First-principles data

Calculations on Bi1 Na1 Se2 [R-3m] with r2SCAN (remark: without LO-TO splitting) yield a top zone-centre optical mode of 169 cm-1.

Calculations on Ca3AlO [Pm-3m] (+1% uniaxial strain along [110], other dimensions held) with LDA (remark: without LO-TO splitting) yield a top zone-centre optical mode of 307 cm-1.

Calculations on Mg1 N1 Na1 [Ama2] with PBEsol (remark: without LO-TO splitting) yield a top zone-centre optical mode of 578 cm-1.

Calculations on As1 Ca2 I1 [R-3m] (on the lattice of Ca2PI) with PBEsol (remark: without LO-TO splitting) yield a top zone-centre optical mode of 242 cm-1.

Calculations on Hg1 Pb3 Se3 Te1 [R3m] with GFN1-xTB (tight binding) (remark: without LO-TO splitting) yield a top zone-centre optical mode of 194 cm-1.

Calculations on Si2 Sn1 [P2/m] with PBEsol (remark: without LO-TO splitting) yield a top zone-centre optical mode of 451 cm-1.

With GFN1-xTB (tight binding), we obtain for lead telluride [P63/mmc] (+0.8% uniaxial strain along [11-20]) (remark: without LO-TO splitting) a top zone-centre optical mode of 162 cm-1. Experimentally, unstrained PbTe (Fm-3m) has a highest zone-centre phonon of 31.7 cm⁻¹ (a transverse optical mode, at 300 K).

Calculations on Cu7 Rh1 [Fm-3m] with PBEsol (remark: without LO-TO splitting) yield a top zone-centre optical mode of 283 cm-1.

Calculations on Al6As5Sb [Pmm2] with PBEsol (remark: without LO-TO splitting) yield a top zone-centre optical mode of 375 cm-1.

With HISS, we obtain for zirconium disilicide [Cmcm] (remark: without LO-TO splitting) a top zone-centre optical mode of 468 cm-1.

Calculations on H4NF [P-43m] (+3% shear strain between [110] and [001]) with r2SCAN (remark: without LO-TO splitting) yield a top zone-centre optical mode of 3192 cm-1. When unstrained H4NF (P63mc) is measured, the highest zone-centre phonon is 2876 cm⁻¹ (powder, Raman spectroscopy).

With PBEsol, we obtain for C4 Ge1 Mo1 W2 [P3m1] (-0.5% biaxial strain in the (11-20) plane) (remark: without LO-TO splitting) a top zone-centre optical mode of 740 cm-1.

Calculations on Mo1 Ta1 V6 [P4/mmm] with PET-OMAD-S (machine-learned potential) (remark: without LO-TO splitting) yield a top zone-centre optical mode of 278 cm-1.

With r2SCAN, we obtain for titanium phosphide [Fm-3m] (remark: without LO-TO splitting) a top zone-centre optical mode of 339 cm-1.

Calculations on Cd1 Mg3 S2 Te2 [Pm] (+1.5% biaxial strain in the (001) plane, other dimensions held) with PBEsol (remark: without LO-TO splitting) yield a top zone-centre optical mode of 334 cm-1.

Calculations on SiN3Cl [P21/m] with PBEsol (remark: without LO-TO splitting) yield a top zone-centre optical mode of 2174 cm-1.

Calculations on Al3 In2 Sb5 [Imm2] with PET-MAD-S 1.6 (machine-learned potential) (remark: without LO-TO splitting) yield a top zone-centre optical mode of 309 cm-1.

With PBEsol, we obtain for Bi5 O4 Y3 [C2] (on the lattice of Y3Sc5O4) (remark: without LO-TO splitting) a top zone-centre optical mode of 571 cm-1.

Calculations on Cl5 Nb1 Rb2 Se1 [I4mm] with optB88-vdW (remark: without LO-TO splitting) yield a top zone-centre optical mode of 337 cm-1.

With PBEsol, we obtain for wurtzite boron phosphide (+1.6% uniaxial strain along [11-20]) (remark: without LO-TO splitting) a top zone-centre optical mode of 802 cm-1. In the lab, unstrained BP (zinc blende, F-43m) shows a highest zone-centre phonon of 794 cm⁻¹ (300 K, Raman scattering).

With PBEsol, we obtain for B1 Ba1 F1 O3 Zn1 [P-6] (+3% biaxial strain in the (11-20) plane, other dimensions held) (remark: without LO-TO splitting) a top zone-centre optical mode of 1206 cm-1.

Calculations on Ni1 Si4 Ti1 [R-3m] (-0.75% uniaxial strain along [11-20]) with PBEsol (remark: without LO-TO splitting) yield a top zone-centre optical mode of 418 cm-1.

With HSE06, we obtain for Cs3AuBr2 [I4/mmm] (remark: without LO-TO splitting) a top zone-centre optical mode of 71 cm-1.

Calculations on As1 Cl2 F1 [Cm] (at 4.5 GPa) with rVV10 (remark: without LO-TO splitting) yield a top zone-centre optical mode of 448 cm-1.

Calculations on bismuth oxytelluride [I4/mmm] (+0.8% biaxial strain in the (110) plane) with PBEsol (remark: without LO-TO splitting) yield a top zone-centre optical mode of 398 cm-1.

Calculations on ZrV2B2 [I4/mmm] with SevenNet-0 (machine-learned potential) (remark: without LO-TO splitting) yield a top zone-centre optical mode of 700 cm-1.

With PBEsol, we obtain for Cu2 Ni3 Y1 [P6/mmm] (remark: without LO-TO splitting) a top zone-centre optical mode of 319 cm-1.

With HISS, we obtain for As1 Sb2 Sc4 Te1 [Cmmm] (remark: without LO-TO splitting) a top zone-centre optical mode of 269 cm-1.

With PBEsol, we obtain for lead hafnate [C2/m] (remark: without LO-TO splitting) a top zone-centre optical mode of 629 cm-1.

With SOGGA, we obtain for Au1 In1 Mg1 [F-43m] (remark: without LO-TO splitting) a top zone-centre optical mode of 214 cm-1.

Calculations on Ta6NiPt3 [Amm2] with r2SCAN (remark: without LO-TO splitting) yield a top zone-centre optical mode of 182 cm-1.

Calculations on CsCuSe [Cmcm] (+1.2% uniaxial strain along [100]) with PBEsol (remark: without LO-TO splitting) yield a top zone-centre optical mode of 339 cm-1.